Simulation summary

At the HSE06 hybrid DFT level, Ag$_{3}$AsO$_{4}$ (space group Pmn2$_{1}$) shows a calculated energy gap of 1.57 eV. In the lab, Ag3AsO4 (P-43n) shows a band gap of 1.55 eV (powder, diffuse reflectance). At the HSE06 hybrid DFT level, Cd$_{2}$Se$_{3}$S (space group Pm) shows a calculated energy gap of 0.98 eV. At the r2SCAN meta-GGA level, MoN$_{2}$ (space group P6$_{3}$/mmc) shows a calculated energy gap of 1.24 eV. At the r2SCAN meta-GGA level, Mg$_{3}$KGeAs (space group P4/nmm) shows a calculated energy gap of 1.06 eV. At the HSE06 hybrid DFT level, LiSc2Ni2CuSn2 (space group R3m) shows a calculated energy gap of 0.00 eV. At the DD-RSH-CAM with spin-orbit coupling level, HfZnN$_{2}$ (space group P3m1) shows a calculated energy gap of 3.56 eV. According to r2SCAN meta-GGA, Cu$_{2}$Ni$_{3}$P$_{8}$ (space group P$\bar{1}$) has a calculated energy gap of 0.00 eV. According to r2SCAN+rVV10, M-NbYO$_{4}$ has a calculated energy gap of 4.11 eV. In the lab, NbYO4 (C2/c) shows a band gap of 4.56 eV (monoclinic fergusonite, powder, 300 K, diffuse reflectance). According to HSE06 hybrid DFT, α-TiY$_{2}$O$_{5}$ has a calculated energy gap of 5.20 eV. At the DD-RSH-CAM with spin-orbit coupling level, TaK$_{2}$SbO$_{6}$ (space group P23) shows a calculated energy gap of 6.80 eV. According to HSE06 hybrid DFT, LaSiAsP$_{2}$ (space group Pna2$_{1}$) has a calculated energy gap of 0.60 eV. At the r2SCAN+rVV10 level, CuScS2 (space group P3m1) shows a calculated energy gap of 1.06 eV. Experimentally, it has a band gap of 2.05 eV (powder, diffuse reflection spectroscopy). At the r2SCAN meta-GGA level, Zn$_{3}$BaS$_{4}$ (space group I$\bar{4}$2m) shows a calculated energy gap of 1.41 eV. At the HSE06 hybrid DFT level, SnGaCuTe$_{4}$ (space group I$\bar{4}$) shows a calculated energy gap of 0.95 eV. According to r2SCAN meta-GGA, SiOSe (space group P21/c) has a calculated energy gap of 3.82 eV. At the DD-r2SCANH with spin-orbit coupling level, CdAl2GeP4 (space group I-42m) shows a calculated energy gap of 2.16 eV. At the r2SCAN+rVV10 level, InBi$_{2}$K$_{3}$S$_{6}$ (space group P$\bar{3}$m1) shows a calculated energy gap of 1.91 eV. According to r2SCAN meta-GGA, Cr3Mo8N12 (space group P-31m) has a calculated energy gap of 0.00 eV. According to HSE06 hybrid DFT, CsTlIn2Te4 (space group C2/c) has a calculated energy gap of 1.94 eV. At the HSE06 hybrid DFT level, MgSiAs$_{2}$ (space group P$\bar{4}$2c) shows a calculated energy gap of 1.02 eV. In experiments on MgSiAs2 (I-42d), the optical gap is 1.83 eV (at an unstated temperature). At the DD-r2SCANH with spin-orbit coupling level, GaIrSe3 (space group R3m) shows a calculated energy gap of 1.26 eV. At the r2SCAN meta-GGA level, Mg$_{4}$DyLi$_{3}$ (space group Im$\bar{3}$m) (remark: 4f levels left out) shows a calculated energy gap of 0.00 eV. According to HSE06 hybrid DFT, BaO (space group P6$_{3}$/mmc) has a calculated energy gap of 3.48 eV. Experiment gives BaO (phase not stated) a band gap of 3.8 eV (123 to 303 K). At the HSE06+D3 level, InGaSeS (space group R3m) shows a calculated energy gap of 1.69 eV. At the r2SCANh level, Ga$_{2}$InN$_{3}$ (space group Cc) shows a calculated energy gap of 1.97 eV. According to r2SCANh, Mo$_{6}$TiZn$_{4}$N$_{12}$ (space group P312) has a calculated energy gap of 0.76 eV. At the HSE06 hybrid DFT level, TaInBa$_{2}$S$_{6}$ (space group P2$_{1}$/c) shows a calculated energy gap of 1.62 eV. According to r2SCAN meta-GGA, Be$_{4}$Hf$_{3}$C$_{5}$ (space group R$\bar{3}$m) has a calculated energy gap of 0.00 eV. At the HSEsol level, B$_{2}$O$_{3}$ (space group Pbcn) shows a calculated energy gap of 10.56 eV. Experimentally, B2O3 (amorphous) has an optical gap of 7.2 eV (UV absorption edge). At the HSE06 hybrid DFT level, rock-salt MgSe shows a calculated energy gap of 2.67 eV. Experiment gives MgSe (zinc blende, F-43m) a band gap of 4.05 eV (300 K). At the r2SCANh level, LaTlS$_{2}$ (space group R$\bar{3}$m) shows a calculated energy gap of 2.85 eV. At the HSE06 hybrid DFT level, Pb$_{2}$BaF$_{6}$ (space group P$\bar{6}$2m) shows a calculated energy gap of 4.46 eV.